Within r²SCAN, zinc blende gallium nitride is found to have a shear modulus of 113 GPa and a Young's modulus of 284 GPa. In the lab, GaN (F-43m) shows a Young's modulus of 293 GPa (film, Berkovich nanoindentation). In the lab, GaN (P63mc) shows a shear modulus of 123 GPa (isotropic average of measured elastic constants).
spinel Y₂MgTe₄ was studied in HSE06 with spin-orbit coupling, where its excess of the least direct gap over the band gap by HSE06 with spin-orbit coupling equals 0.00 eV and its narrowing of HSE06's band gap by spin-orbit coupling equals 0.31 eV.
epsilon-cobalt (#213) was studied in r²SCAN, where its formation energy equals 0.05 eV per atom. When Co (β, fcc, Fm-3m) is measured, the formation enthalpy is 0.11 kcal/mol (298 K, relative to hexagonal α-Co).
The (110) surface of MgCdZn2O4 (I-42m) was studied in r²SCAN, where its surface energy equals 1.16 J/m².